Simulation summary

When Mn3Al2O8 in P-1 is calculated with r2SCAN meta-GGA, the net moment is 0.0 μB/atom.
When LiRaSF in Cmcm is calculated with r2SCAN meta-GGA, the energy of formation is -2.7 eV/atom.
We ran r2SCAN meta-GGA on LiGdW₂B₆ in Pm and found that its energy of formation is -0.4 eV/atom.
We ran r2SCAN+D4 on LuO(OH) in Pmn2₁ and found that its density is 8.00 g/cm³ and its energy above competing phases is 30 meV/atom.
We ran r2SCAN meta-GGA on TiTaSi4 in P6222 and found that its density is 6.65 g/cm³, its energy above competing phases is 1 meV/atom, its cohesive energy is 5.73 eV/atom and its states at Fermi level is 0.21 per eV per atom.
When Gd₂Ti₂O₇ pyrochlore is calculated with r2SCAN+U, the net moment is 0.0 μB/atom.
When PrMg₅Pt₃ in Amm2 is calculated with DFT (PBEsol) (remark: 4f levels left out), the computed band gap is 0.0 eV.
We ran r2SCAN+U+rVV10 on MnPO₄ in P2₁/c and found that its largest atomic moment is 3.31 μB, its magnetisation is 0.70 T and its lead of parallel spins over the best other order is 4 meV per magnetic atom.
When KBF₄ in F-43m is calculated with HSE06 hybrid DFT, the volume is 32 Å³/atom. Experimentally, KBF4 (Pnma) has a volume of 13.90 Å³/atom (diffraction).
When Mg2MnO3 in P-3m1 is calculated with r2SCAN+U, the volume is 10 Å³/atom.
When MnSnO₄ in I4₁md is calculated with a Pourbaix diagram (r2SCAN+U, with tabulated energies of ions and oxides), the largest share of its atoms other than O and H that dissolve or leave as gas at pH 0 from 1.23 to 1.8 V is 50 %, the volume of the solids with oxygen that it turns into where it is least stable at pH 0 from 1.23 to 1.8 V, over its own is 0.6 and the largest driving force to decompose in water at pH 0 from 1.23 to 1.8 V is 0.17 eV per atom.
When TaCo₈ in I4/mmm is calculated with r2SCAN meta-GGA, the volume is 11 Å³/atom.